Simulation summary

DFT (PBEsol) run on PPdRu (space group P4/nmm) finished: resistivity times mean free path, ρλ (in the basal plane) = 9.518 10⁻¹⁶ Ω m², resistivity times mean free path, ρλ (along c) = 11.53 10⁻¹⁶ Ω m², Poisson's ratio (Hill average) = 0.419
r2SCAN-L run on Bi2CaMg2 (space group P-3m1), at p = 0.5 GPa finished: computed smallest direct gap = 1.090 eV
DFT (PBEsol) run on In3AlN3As (space group Pmm2) finished: formation energy = -0.11 eV per atom
r2SCAN meta-GGA run on Bi2O2S (space group P-3m1) finished: volume = 18.5 Å³ per atom
r2SCAN meta-GGA run on ZrCu3S4 (space group I-42m) finished: density of states within about 0.2 eV of the Fermi level = 1.111 states/eV per atom
DFT-LDA run on LaMgNi2P2 (space group P-3m1) finished: formation energy = -0.97 eV per atom
rVV10 run on CuMnSe2 (space group P-4m2) (remark: without LO-TO splitting) finished: highest zone-center phonon = 249 cm⁻¹
MGGAC run on KNbO6Y2 (space group C2/m) (remark: doubtful) finished: hole mass (harmonic mean over directions) = 1.934 m_e
DFT (PBEsol) run on La2PtSe (space group P4/mmm) finished: density of states within about 0.2 eV of the Fermi level = 1.053 states/eV per atom, mean Fermi velocity = 3.788 10⁵ m/s, shear modulus (Hill average) = 27.06 GPa, Young's modulus (Hill average) = 72.73 GPa, elastic constant C11 = 108.2 GPa, elastic constant C12 = 76.56 GPa
DFT (PBEsol) run on I4Li2Mg (space group Cmmm) finished: computed band gap = 3.31 eV
PET-OMAD-S (machine-learned potential) run on ordered Ga0.5Al0.5P0.75Sb0.25 (space group P3m1) (remark: without LO-TO splitting) finished: highest zone-center phonon = 424 cm⁻¹
DFT (PBEsol) run on As4GeMg2Pb (space group I-4) finished: lowest optical phonon at the zone centre (negative if imaginary) = 49.98 cm⁻¹
vdW-DF3-opt1 run on Cu2Se (space group Pn-3m) finished: volume = 22.7 Å³ per atom; vs expt.: Cu2Se (F-43m): volume 16.60 Å³/atom (diffraction)
r2SCAN meta-GGA run on Sc4IrPd3 (space group P4/mmm) finished: volume = 17.5 Å³ per atom
CAM-B3LYP+SOC run on ordered HgTeSe1.5S0.5 (space group Cm), -1.5% equibiaxial strain in (001) finished: computed band gap = 3.18 eV
PET-OMAD-S+D3(BJ) (machine-learned potential) run on ordered AlTeCl0.5Br0.5 (space group Cm) (remark: without LO-TO splitting) finished: highest zone-center phonon = 505 cm⁻¹